A (010) film of CaMgSi (about 9 Å thick) was studied in r2SCAN+rVV10, where its calculated minimum direct energy gap equals 0.552 eV. A (100) slab of KAlF4 in I-4m2 (7.3 Å thick) was studied in r2SCAN+rVV10, where its calculated minimum direct energy gap equals 7.575 eV. An atomically thin sheet of SnGeSe2 in Pmc2_1 (3-layer-thick film) was studied in rev-vdW-DF2, where its calculated minimum direct energy gap equals 0.613 eV. A (11-20) slab of Cd2SeTe in P3m1 (6.8 Å thick) was studied in DFT-PBE, where its calculated minimum direct energy gap equals 1.647 eV. Within PBE+D3(BJ), a sheet of YInTe2Cl2 in Pc (1 layer) is found to have a calculated minimum direct energy gap of 1.821 eV. Within HSE06@PBE, a (100) slab of ZnAs in Pbca (8.6 Å thick) is found to have a calculated minimum direct energy gap of 1.462 eV. Within PBE0@PBE, a (001) slab of BaGeO3 in P2_12_12_1 (19.3 Å thick) (remark: doubtful: the k-mesh, or the interpolation on it, may be too coarse) is found to have a calculated minimum direct energy gap of 5.955 eV. The (11-20) surface of Al3PAs2 in P3m1 (8.0 Å film) was studied in PBE+D3(BJ), where its calculated minimum direct energy gap equals 1.422 eV. A (11-20) slab of MgCdSSe in P3m1 (6.3 Å thick) was studied in HSE06@PBE, where its calculated minimum direct energy gap equals 3.094 eV. Within HSE06@PBE, a (11-20) surface slab of MgZnO2 (thickness ≈ 8 Å, indexed as {110} in the underlying cubic cell, Hg substituted for the outermost Zn) is found to have a calculated minimum direct energy gap of 3.471 eV. The (11-20) surface of InGaPAs in P3m1 (8.3 Å film) was studied in PBE+D3, where its calculated minimum direct energy gap equals 1.387 eV. The (11-20) surface of MgHg2S2Se in P3m1 (4.2 Å film) was studied in DFT-HSE06, where its calculated minimum direct energy gap equals 3.321 eV. Within DFT-PBEsol, a (0001) surface slab of Al2O3 (with a thickness of about 11 Å) is found to have a calculated minimum direct energy gap of 4.876 eV. Within HSE06@PBE, a (010) slab of GaAl4As5 in Cm (8.0 Å thick) is found to have a calculated minimum direct energy gap of 2.146 eV. A (110) slab of ScInN2 in P4/mmm (4.6 Å thick) was studied in WC (remark: doubtful: the gap is so narrow that the bands may be crossed or inverted), where its calculated minimum direct energy gap equals 0.532 eV. Within DFT-r2SCAN, an atomically thin sheet of orthorhombic GeSe (thickness 1 layer) is found to have a calculated minimum direct energy gap of 1.290 eV. In the lab, GeSe (Pnma) shows a smallest direct gap of 1.52 eV (nanostructure, 4 layers, diffuse reflectance). Within HSE06@PBE, a (111) slab of cubic Mg2Ge (7.3 Å thick) is found to have a calculated minimum direct energy gap of 1.320 eV. When bulk Mg2Ge (antifluorite, Fm-3m) is measured, the smallest direct gap is 1.64 eV (E0 transition at k = 0, tentative assignment, electroreflectance). The (001) surface of TeO2 in P43212 (9.3 Å film) was studied in DFT-r2SCAN, where its calculated minimum direct energy gap equals 2.935 eV. Experiment gives bulk TeO2 (alpha-TeO2 (paratellurite), P41212) a smallest direct gap of 3.79 eV (powder, diffuse reflectance spectroscopy). Within DFT-PBEsol, a (010) slab of GeSiO4 in P2_1/c (4.4 Å thick) is found to have a calculated minimum direct energy gap of 3.051 eV. Within HSE06@PBE, a (10-11) slab of hexagonal La2O3 in P-3m1 (11.8 Å thick) is found to have a calculated minimum direct energy gap of 2.299 eV. Experimentally, La2O3 (C-form, Ia-3) has an optical gap of 5.6 eV (film, onset of strong absorption, UV absorption edge). A sheet of BN in Fmm2 (2 layers) was studied in HSE06@PBE, where its calculated minimum direct energy gap equals 5.753 eV. In the lab, BN (hexagonal (h-BN), P63/mmc) shows a smallest direct gap of 6.45 eV (film, doped, 300 K, photocurrent excitation spectroscopy). Within PBE+D3(BJ), a (010) slab of InGaAlSb3 in Imm2 (8.9 Å thick) is found to have a calculated minimum direct energy gap of 0.622 eV. An atomically thin sheet of In2SeS in P6_3mc (2-layer-thick film) was studied in PBE+D3, where its calculated minimum direct energy gap equals 1.208 eV. Within HSEsol, a (0001) slab of alpha-quartz GeO2 in P3_221 (5.7 Å thick) is found to have a calculated minimum direct energy gap of 3.858 eV. Experimentally, bulk GeO2 (hexagonal, quartz type, P3121) has a band gap of 6.6 eV. Within PBE+D3(BJ), an atomically thin sheet of gamma-GaSe (3-layer-thick film) is found to have a calculated minimum direct energy gap of 1.271 eV. In the lab, GaSe (R3m) shows a band gap of 3.5 eV (film, doped, 1 layer, 77 K, Scanning tunnelling spectroscopy). Within HSE06@PBE, CdHgS2 in Pca21 is found to have a calculated minimum direct energy gap of 1.207 eV. Within HSE06@PBE, the (100) surface of CsRbGa2S4 in C2 (17.7 Å film) is found to have a calculated minimum direct energy gap of 3.610 eV. The (11-20) surface of ZnSiN2 in R3m (6.1 Å film) was studied in DFT-PBEsol, where its calculated minimum direct energy gap equals 1.506 eV. Pb4SnSe5 in I4/mmm was studied in DFT-HSE06 (remark: doubtful: the k-points may have missed a band edge, or a crossing of bands), where its calculated minimum direct energy gap equals 0.366 eV. Within PBE+D3, a (100) slab of AgCu2Al3O6 in C2/m (19.4 Å thick) is found to have a calculated minimum direct energy gap of 0.416 eV. An atomically thin sheet of Pt2SSe3 in P2/m (thickness 1 layer) was studied in optB88-vdW, where its calculated minimum direct energy gap equals 0.766 eV. A sheet of SnPtSSe3 in Pm (4 layers) was studied in DFT-HSE06, where its calculated minimum direct energy gap equals 1.090 eV.